Calculated properties

MnFeF4 (I41md) / r2SCAN+U+rVV10 / volume: 12.6 Å³/atom
CeRh3B2 (P6/mmm) / r2SCAN / volume: 13.3 Å³/atom [experiment: volume = 13.46 Å³/atom (diffraction)]
Hf2MnCo4Sn (Fd-3m) / r2SCAN / volume: 14.4 Å³/atom
Ra$_{3}$BaCo$_{4}$O$_{12}$ (Imm2, no. 44) / r2SCAN+U / volume: 13.8 Å³/atom
EuIr$_{2}$As$_{2}$ (I4/mmm, no. 139) / r2SCAN / volume: 19.6 Å³/atom
CsCu2F5 (C2/c) / r2SCAN / volume: 15.5 Å³/atom [experiment: CsCu2F5 (P21/c): volume = 15.53 Å³/atom (293 K, diffraction)]
Hf$_{10}$B$_{3}$Te$_{6}$ (R-3m, no. 166) / r2SCAN+rVV10 / volume: 21.1 Å³/atom
TlBaBr$_{3}$ (Pnma, no. 62) / r2SCAN / volume: 37.0 Å³/atom
Li2SiSe3 (Cmc21) / PBE / volume: 23.5 Å³/atom
Tl$_{2}$MgF$_{4}$ (I4/mmm, no. 139) / HSE06 / volume: 17.2 Å³/atom
Cr$_{2}$Nb$_{4}$O$_{13}$ (C2/m, no. 12) / r2SCAN+U / volume: 13.1 Å³/atom
Ta$_{5}$VSe$_{3}$ (Pmmn, no. 59), without spin polarization / r2SCAN+rVV10 / volume: 18.4 Å³/atom
RbGdO$_{2}$ (Fd-3m, no. 227) / PBE / volume: 17.7 Å³/atom [experiment: RbGdO2 (R-3m): volume = 17.79 Å³/atom (diffraction)]
NaGaIrO$_{5}$ (C2/c, no. 15) / r2SCAN+rVV10 / volume: 12.0 Å³/atom
ZnBe$_{2}$O$_{3}$ (Imm2, no. 44) / r2SCANh / volume: 8.2 Å³/atom
Mn$_{2}$Ag$_{15}$O$_{3}$ (C2/m, no. 12) / r2SCAN / volume: 15.7 Å³/atom
Tl$_{2}$ZnTe$_{4}$ (I-42d, no. 122) / r2SCAN+rVV10 / volume: 34.0 Å³/atom
Ta$_{3}$BeB$_{8}$ (Fmm2, no. 42) / r2SCAN / volume: 8.9 Å³/atom
NaMgF$_{3}$ (Pm-3m, no. 221) / r2SCAN / volume: 11.8 Å³/atom [experiment: NaMgF3 (Pnma): volume = 11.21 Å³/atom (200 K, diffraction)]
La$_{2}$MnRhO$_{6}$ (P2$_{1}$/c, no. 14) / r2SCAN+U / volume: 12.3 Å³/atom
NaAu$_{3}$Al$_{2}$ (P6/mmm, no. 191) / PBE / volume: 19.9 Å³/atom
Ta$_{4}$PtSi (P4/mcc, no. 124) / PBE / volume: 17.1 Å³/atom
La$_{5}$Tl$_{3}$ (I4/mcm, no. 140) / r2SCAN / volume: 33.3 Å³/atom
Si5O8Br4 (I-4) / r2SCAN / volume: 24.6 Å³/atom